## Bi3Se4Br (201) surface (space group C2/m)
r2SCAN+rVV10 results
surface energy: 0.3 J/m2

## LiSiBO4 (space group I-4)
HSE06 results
volume: 9 Å³/atom
observed: volume = 9.29 Å³/atom (diffraction)

## AcN (space group P63mc)
HSE06 with spin-orbit coupling, on the junction's k-mesh results
computed band gap of the junction's crystal, with spin-orbit coupling: 0.83 eV

## pyrite-type PdSb2
PBEsol with the coupling to phonons results
Sommerfeld coefficient γ: 2.83 mJ/(mol K²)

## Ca3Ga2P4 (space group C2/c)
HSE06 results
computed least direct gap: 1.79 eV

## Cs2SmF5 (space group Pnma)
r2SCAN+rVV10 results
density: 5.23 g/cm³
energy above competing phases: -9 meV/atom

## V2NiTe2O10 (space group P-1)
Boltzmann equation in the hybrid HSE06 results
share of the lattice thermal conductivity that is tunnelling between modes at 300 K by the Boltzmann equation in HSE06: 14.90 %
mean width of the phonons, as a share of their frequency, at 300 K by the Boltzmann equation in HSE06: 2.83 %

## Hf2Te3 (space group R-3)
r2SCAN+rVV10 results
shear modulus: 40 GPa
Young's modulus: 99 GPa

## β-Zn3P2O8
HSE06 results
computed least direct gap: 5.46 eV

## TiMnSr2O6 (space group Fm-3m)
r2SCAN+U results
volume: 11 Å³/atom

## Ta3Te2 (space group I4/mmm)
r2SCAN+rVV10, with independent particles results
film's extinction coefficient k at 193 nm: 2.69
film's refractive index n at 193 nm: 1.63

## AlPtBa2 (space group R3m)
r2SCAN results
formation energy: -0.7 eV/atom